Calculations on ordered Mg<sub>0.5</sub>Zn<sub>0.5</sub>O in P3m1, trigonal (under biaxial strain of +1.5% in the (0001) plane) with optB88-vdW yield a strain energy per atom of 3.334 meV/atom and an average of the two in-plane principal stresses (tension taken as positive) of 2.570 GPa.
Calculations on SnSi<sub>5</sub>C<sub>6</sub> in P3m1, trigonal with DFT-PBE yield an a of 3.177 angstrom, a lattice parameter c of 15.68 angstrom, a crystallographic density D<sub>x</sub> of 4.014 g/cm^3 and a mean distance to the closest neighbouring atom of 1.908 angstrom.
Calculations on Bi₂FeAlO₆ in P4/mmm, #123 with optB86b-vdW (remark: doubtful) yield a magnetic moment per atom of 0.23 Bohr magnetons per atom.
With DFT-PBE, we obtain for ordered AuAsS<sub>1.5</sub>Te<sub>0.5</sub>Se in Cm, monoclinic (in the unit cell of Ag<sub>2</sub>As<sub>2</sub>S<sub>3</sub>TeSe<sub>2</sub>) an electronic DOS in a window of about ±0.2 eV centered on the Fermi energy of 0.327 states/eV per atom.
With DFT-PBEsol, we obtain for Li2InSb in P4/mmm (remark: doubtful: the k-mesh, or the interpolation on it, may be too coarse) a volume per atom of 19.8 Å^3/atom.
With PET-OMat-S+D3(BJ) (machine-learned potential), we obtain for a sheet of tin(II) iodide an average two-dimensional elastic modulus E<sub>2D</sub> of 14.87 N/m.
With MACE-MPA-0 (machine-learned potential), we obtain for Sn<sub>3</sub>CaBa<sub>2</sub>O<sub>9</sub> in Cmmm, orthorhombic (remark: without LO-TO splitting) a highest phonon wavenumber at q = 0 (without LO–TO splitting) of 720 cm-1.
Calculations on 1T-platinum diselenide in P-3m1, trigonal with PBE+D3(BJ) (remark: doubtful) yield an electronic DOS in a window of about ±0.2 eV centered on the Fermi energy of 0.239 states/eV per atom and a mean Fermi velocity ⟨v<sub>F</sub>⟩ of 4.360 10⁵ m/s.
Calculations on VTaSe<sub>5</sub> in I4mm, tetragonal with PET-OMat-S (machine-learned potential) yield a min. optical phonon freq. at Γ (imag. as negative) of -75.27 cm-1.
With DFT-r2SCAN, we obtain for Ru<sub>2</sub>CeSi<sub>2</sub> in I4/mmm, tetragonal (under biaxial strain of -1.5% in the (001) plane) a volume per atom of 16.6 Å^3/atom. Measurements on unstrained Ru2CeSi2 (I4/mmm) find a volume of 17.15 Å³/atom (diffraction).
With DFT-PBE, we obtain for TiY<sub>2</sub>SiO<sub>7</sub> in Cm, monoclinic a theoretical bandgap of 4.31 eV.
With DFT-PBEsol, we obtain for fluorite-type SnO2 in Fm-3m (remark: doubtful) a crystallographic density D<sub>x</sub> of 7.592 g/cm^3. In experiments on SnO2 (tetragonal, P42/mnm), the density is 6.9 g/cm³.
With DFT-PBE, we obtain for digallium pentatelluride in I4/m, tetragonal a theoretical minimum vertical band gap of 1.013 eV. As measured, Ga2Te5 (I4/m) has a smallest direct gap of 1.36 eV (film, optical absorption corrected for scattering).
With PBE+U, we obtain for Rb₂LiV₃F₁₂ in R3̄m, #166 a volume per atom of 16.1 Å^3/atom.
With MACE-MPA-0 (machine-learned potential), we obtain for IrSrEu<sub>2</sub>O<sub>6</sub> in Fm-3m, cubic a min. optical phonon freq. at Γ (imag. as negative) of -239.1 cm-1.
Calculations on ordered Ga<sub>0.5</sub>Sc<sub>0.5</sub>BN<sub>2</sub> in P3m1, trigonal (in the unit cell of GaAlB<sub>2</sub>N<sub>4</sub>) with rev-vdW-DF2 yield an electronic DOS in a window of about ±0.2 eV centered on the Fermi energy of 0.466 states/eV per atom.